Computed values

- chalcopyrite CuInSe2: r2SCAN+rVV10 rigidity modulus 23 GPa, elastic modulus 61 GPa; vs experimental value: shear modulus 21.81 GPa (polycrystal, 295 K, from pulse-echo speeds of sound), Young's modulus 68.8 GPa (chalcopyrite, ultrasound)
- rhombohedral Y3HfN4 [R-3m, #166]: DFT-r2SCAN rigidity modulus 144 GPa, elastic modulus 347 GPa